{"compound": "RbScF4 (rubidium scandium fluoride)", "space_group": "#123", "method": "r²SCAN+rVV10, averaged at 300 K", "average hole effective mass [m_0]": 1.82}
{"compound": "Mg-Rh-Al compound MgRh4Al3", "space_group": "#229", "method": "DFT (r2SCAN)", "atomic volume [Å3/atom]": 13.4}
{"compound": "ordered LaMg1.5Cd0.5", "space_group": "#194", "method": "DFT (r2SCAN)", "theoretical band gap [eV]": 0.00}
{"compound": "Ca3LaGa8", "space_group": "P6/mmm", "method": "DFT (r2SCAN)", "line resistivity at 8 nm linewidth and 300 K (square cross-section, r2SCAN) [μΩ cm]": 72.7}
{"compound": "Th3Pt3Sb4", "space_group": "I-43d", "method": "DFT (r2SCAN)", "net magnetic moment μ [μ_B/atom]": 0.00}
{"compound": "Li-Sr-Bi compound LiSrBi", "space_group": "#187", "method": "hybrid DFT (HSE06)", "net magnetic moment μ [μ_B/atom]": 0.00}
{"compound": "Rh-Hg-Cd compound RhHgCd", "space_group": "#47", "method": "DFT-PBEsol", "intrinsic (phonon-limited) resistivity along the easy transport direction at 300 K [μΩ cm]": 4.26, "electrical resistivity anisotropy ratio (max/min)": 2.03, "electron-phonon resistivity at 77 K in the Ziman approximation [μΩ cm]": 1.10, "temperature coefficient of the phonon-limited resistivity at 300 K [% per K]": 0.35, "electron momentum relaxation time at 300 K (Drude model) [fs]": 30.0, "DFT-PBEsol intraband plasma frequency [eV]": 5.46}
{"compound": "NaNH2 (sodium amide)", "space_group": "#15", "method": "DFT (r2SCAN)", "ρ [g/cm^3]": 1.77, "decomposition energy ΔE_d (compound minus competing phases) [meV/atom]": 11, "atomisation energy per atom [eV per atom]": 3.04, "lab value": "NaNH2 (Fddd): density 1.39 g/cm³ (298 K)"}
{"compound": "Sn4As3I", "space_group": "#221", "method": "r²SCAN+rVV10", "ρ [g/cm^3]": 6.46, "decomposition energy ΔE_d (compound minus competing phases) [meV/atom]": 230, "atomisation energy per atom [eV per atom]": 3.00, "electronic DOS g(E_F) [per eV per atom]": 0.48}
{"compound": "GdIr4B4", "space_group": "P42/n", "method": "DFT (r2SCAN)", "atomic volume [Å3/atom]": 12.8}
{"compound": "D022 titanium trialuminide", "method": "DFT-PBEsol", "formation energy from the elements [eV per atom]": -0.40, "lab value": "formation enthalpy -142.3 kJ/mol (γ)"}
{"compound": "Tl4CaF6 (thallium calcium fluoride)", "space_group": "#148", "method": "r²SCAN, of the electrons alone, at long wavelengths", "real part of the refractive index": 1.767, "linear birefringence": 0.014}
{"compound": "rhombohedral tungsten disulfide", "method": "r²SCAN+rVV10", "theoretical band gap [eV]": 1.16, "lab value": "optical gap 2.07 eV (3R)"}
{"compound": "AsSeI", "space_group": "P21/c", "method": "r²SCAN+D4", "atomic volume [Å3/atom]": 30.9, "lab value": "volume 30.09 Å³/atom (diffraction)"}
{"compound": "KCa4(BO3)3", "space_group": "Ama2", "method": "DFT (r2SCAN)", "net magnetic moment μ [μ_B/atom]": 0.00}
{"compound": "Li8ZrO6", "space_group": "R-3", "method": "DFT (r2SCAN)", "maximum eigenvalue of the hole effective-mass tensor [m_0]": 4.20, "vertical energy spacing from the valence band edge to the next band below [eV]": 0.05, "minimum interband spacing to the next-higher band over near-edge electron states [eV]": 0.06, "closest approach in energy of the top valence band to the next lower band around the VBM [eV]": 0.00}
{"compound": "Li3InTe2I2", "space_group": "P4/mmm", "method": "r²SCAN+rVV10", "ρ [g/cm^3]": 4.96, "atomisation energy per atom [eV per atom]": 2.84, "electronic DOS g(E_F) [per eV per atom]": 0.20}
{"compound": "Cs2TiMo3O12 (cesium titanium molybdenum oxide)", "space_group": "#146", "method": "BEEF-vdW", "ρ [g/cm^3]": 4.53}
{"compound": "NaAlSn2P4 (sodium aluminum tin phosphide)", "space_group": "#82", "method": "DFT (r2SCAN)", "net magnetic moment μ [μ_B/atom]": 0.00}
{"compound": "Ca-Mg-Pd compound CaMg2Pd2", "space_group": "#139", "method": "phonons alone in r²SCAN, at 300 K", "electronic mean free path ℓ at T = 300 K calculated with r²SCAN [nm]": 22.8}
{"compound": "Hg2GaTe3I", "space_group": "P1", "method": "r²SCAN+rVV10", "formation energy from the elements [eV per atom]": -0.30}
{"compound": "NaPb2SbTe4", "space_group": "#8", "method": "r²SCAN+rVV10", "net magnetic moment μ [μ_B/atom]": 0.00}
{"compound": "La-Ni-Ru compound La5Ni2Ru3", "space_group": "#199", "method": "a learned potential, at 300 K with vibrations, on a structure that the potential relaxed and DFT didn't", "finite-temperature volume V at 300 K (MLIP, vibrations included) [Å3/atom]": 23.00}
{"compound": "WMo2Se2S4", "space_group": "P3m1", "method": "r²SCAN+D4", "conduction-band density of states effective mass [m_0]": 2.29, "minimum interband spacing to the next-higher band over near-edge electron states [eV]": 0.00, "lightest principal electron mass [m_0]": 0.43, "splitting between the lowest and next conduction bands at the conduction band minimum [eV]": 0.00, "m*_DOS,h [m_0]": 2.05, "closest approach in energy of the top valence band to the next lower band around the VBM [eV]": 0.07}
{"compound": "SrBeF4 (strontium fluoroberyllate)", "space_group": "#14", "method": "DFT (r2SCAN)", "net magnetic moment μ [μ_B/atom]": 0.00}
{"compound": "LiH (lithium hydride)", "space_group": "#194", "system": "temperature: 600, doping: 20", "method": "DFT (r2SCAN)", "theoretical E_g with SOC (negative values indicate band overlap) [eV]": 4.25}
{"compound": "Y-Rh-Zn compound YRh3Zn2", "space_group": "#65", "method": "DFT (r2SCAN)", "remark": "the magnetic order is undecided", "net magnetic moment μ [μ_B/atom]": 0.12}
{"compound": "Mg-Ga compound MgGa2", "space_group": "#74", "method": "DFT-PBEsol", "formation energy from the elements [eV per atom]": -0.13, "lab value": "MgGa2 (phase not stated): formation enthalpy -34.2 kJ/mol, or -0.11815 eV/atom (referred to solid Mg and solid Ga)"}
{"compound": "Na-Sn compound NaSn5", "space_group": "#47", "method": "DFT (r2SCAN)", "line resistivity at 8 nm linewidth and 300 K (square cross-section, r2SCAN) [μΩ cm]": 15.2}
{"compound": "RhCd2", "space_group": "I4/mmm", "method": "DFT (r2SCAN)", "atomic volume [Å3/atom]": 17.8}
{"compound": "Ba2CaWO6", "space_group": "I4/m", "method": "r²SCAN+rVV10", "ρ [g/cm^3]": 6.73, "decomposition energy ΔE_d (compound minus competing phases) [meV/atom]": -70, "atomisation energy per atom [eV per atom]": 6.35}
{"compound": "RhIrO4", "space_group": "P21/c", "system": "wavelength: 633, thickness: 200", "method": "DFT-PBEsol", "minimum plasma energy over polarizations [eV]": 3.14, "ratio of the two largest principal plasma energies (smaller/larger)": 0.93, "reflectance R at λ = 633 nm [%]": 25, "LSPR quality factor −ε′/ε″ (λ = 633 nm)": 0.00, "CIELAB L*": 60, "color coordinate a*": -3}